K$_4$Np$_3$PuSe$_8$ (R-3m)
functional: r²SCAN+rVV10
formation energy from the elements: -1.8 eV/atom

Yb$_2$Au (Pnma)
functional: r2SCAN meta-GGA
volume per atom: 27 A^3/atom
experiment: volume 27.98 Å³/atom (diffraction)

RbRa$_2$Fe$_2$F$_9$ (P1)
functional: r²SCAN+U
electron density-of-states effective mass: 3.2 m0
effective conduction band density of states (300 K): 1.4e+20 per cm³
energy difference from the first conduction band to the next with the same spin: 0.01 eV
separation between the spin-up and spin-down conduction band minima: 0.03 eV
hole density-of-states effective mass: 22 m0
effective density of states for holes at T = 300 K: 2.5e+21 per cm³

C$_{20}$H$_{24}$N$_2$O$_6$S$_2$ (P-1)
functional: r²SCAN+rVV10
ΔE$_{hull}$: 187 meV/atom
cohesive energy of the solid: 4.77 eV/atom
ρ$_{calc}$: 1.54 g/cm^3